Simulation summary

| formula | symmetry | system | method | remark | result | observed |
|---|---|---|---|---|---|---|
| beta-lutetium disilicate | - | under uniaxial strain of +1.2% in the [100] direction | revPBE+D3 | - | computed min. direct gap 4.929 eV | unstrained Lu2Si2O7 (C2/m): optical gap 7.15 eV (10 K, exciton peak in synchrotron VUV luminescence excitation) |
| Li3LaPSb | P3m1 | on the lattice of Li3LaPAs | GW (G0W0 from PBE) | - | computed min. direct gap 1.115 eV | - |
| Ru5Cu3 | Im-3m | - | SevenNet-0 (machine-learned potential) | - | volume per atom 13.3 Å³/atom | - |
| β-tin germanium | - | - | GFN1-xTB (tight binding) | - | DOS near E_F (about ±0.2 eV) 0.400 states/eV per atom; average Fermi velocity 12.64 10⁵ m/s; total energy with respect to the P63/mmc structure 454.0 meV/atom | - |
| stannous oxide | Pmn2_1 | - | rVV10 | - | bulk modulus B_0 20 GPa | SnO (P4/nmm): bulk modulus 35 GPa (powder, energy-dispersive X-ray diffraction under pressure) |
| Al2GaSb2As | P3m1 | - | PBE+D3(BJ) | - | bulk modulus B_0 56 GPa | - |
| Nb3Mo3CoAg | R3 | - | r2SCAN | - | net magnetic moment μ 0.27 μ_B/atom | - |
| In2GaAlAs4 | P-4m2 | - | PBEsol | - | volume per atom 25.4 Å³/atom | - |
| Ga3AlN4 | Cm | -1% isotropic strain within the (001) plane | GLLB-SC | - | computed band-gap energy 3.71 eV | Al0.25Ga0.75N (alloy, amorphous): optical gap 4.1 eV (film, from transmission cutoff near 300 nm, UV-visible transmission) |
| palladium | - | - | LDA | - | volume per atom 14.2 Å³/atom | volume 14.71 Å³/atom (diffraction) |
| SnS2 | Fd-3m | +1% uniaxial strain along [110] | PBEsol | - | minimum optical phonon frequency ω_min at the Γ point (imaginary modes negative) 57.26 1/cm | - |
| GeSiO4 | Imm2 | - | r2SCAN | - | electron effective mass 0.59 m_0 | - |
| AlGa3O6 | Cm | - | PBEsol | - | average Al-site bond length (6 nearest neighbors) 1.941 Å | - |
| 4H-carborundum | P6_3mc | under uniaxial strain of -2% in the [0001] direction | PET-MAD-S 1.6+D3(BJ) (machine-learned potential) | - | total energy per atom referenced to zero strain 6.624 meV/atom; σ (uniaxial, tension positive) -10.38 GPa | - |
| Pd5RuGe3 | Amm2 | - | PET-OMat-S (machine-learned potential) | - | formation energy -0.42 eV/atom | - |
| HfTiO4 | P21/c | - | PBE | - | density ρ 6.887 g/cm3; mean NN distance 1.986 Å; lattice constant a 5.651 Å; b-axis length 4.768 Å; lattice parameter c 5.667 Å; angle between the a and c axes of the conventional cell 113.5 ° | HfTiO4 (Pbcn): density 7.21 g/cm³ |
| WTiO4 | Cmmm | - | PBE | - | lattice constant a 6.676 Å; b-axis length 6.917 Å; lattice parameter c 2.870 Å; density ρ 7.411 g/cm3; mean NN distance 1.989 Å; minimum first-shell distance around O 1.968 Å | - |
| NaAgH2O2 | P21212 | - | PBEsol | - | θ_D from the mean sound velocity 251.7 K | - |
| SiGe2N4 | P2_1/m | at 12 GPa | PET-OMat-S (machine-learned potential) | - | volume per atom 11.3 Å³/atom | - |
| InBPSb | R3m | - | PET-OMat-S+D3(BJ) (machine-learned potential) | - | volume per atom 21.6 Å³/atom | - |
| Janus SnSSe | P3m1 | at 3 GPa | PBE+D3(BJ) | without LO-TO splitting | ω_max(Γ) 312 1/cm | - |
| Fe2CoNi | P2/m | - | EAM (force field) | - | volume per atom 11.4 Å³/atom | - |
| MnMoGa2 | P2_1/m | - | revPBE | doubtful: it includes the strain energy of another functional's geometry | formation energy -0.04 eV/atom | - |
| hexagonal titanium diboride | - | -3% isotropic strain within the (11-20) plane | r2SCAN | - | minimum optical phonon frequency ω_min at the Γ point (imaginary modes negative) 537.7 1/cm | - |
| W3Ti4MoSi8 | Pm | +0.8% isotropic strain within the (010) plane | PBEsol | - | computed band-gap energy 0.00 eV | - |
| hafnium orthosilicate | Ima2 | under uniaxial strain of -0.5% in the [100] direction | PBE | - | lattice constant a 5.560 Å; b-axis length 10.10 Å; lattice parameter c 10.86 Å; density ρ 2.948 g/cm3; mean NN distance 1.728 Å; minimum first-shell distance around Hf 1.916 Å | unstrained HfSiO4 (hafnon, zircon type, I41/amd): density 7 g/cm³ |
| Zn3SeTe2 | P3m1 | - | SevenNet-0 (machine-learned potential) | - | formation energy -0.55 eV/atom | - |
| Cd4SeTe3 | Pm | - | PBEsol | - | average Cd-site bond length (4 nearest neighbors) 2.768 Å | - |
| PbTi2SnO6 | P4mm | +0.75% biaxial strain in the (110) plane | r2SCAN | - | volume per atom 13.4 Å³/atom | - |
| NiAs-type RhBi | P6_3/mmc | - | r2SCAN | - | volume per atom 21.0 Å³/atom | volume 20.55 Å³/atom (diffraction) |
| h-scandium mononitride | P6_3/mmc | input structure: wurtzite (B4) | PBE | doubtful | static ε_r 34.7 | ScN (Fm-3m): static permittivity 29.5 (film, spectroscopic ellipsometry) |
| Pb2TiSnO6 | I4mm | - | rSCAN | - | reciprocal of the direction-averaged inverse hole effective mass 0.649 m_0 | - |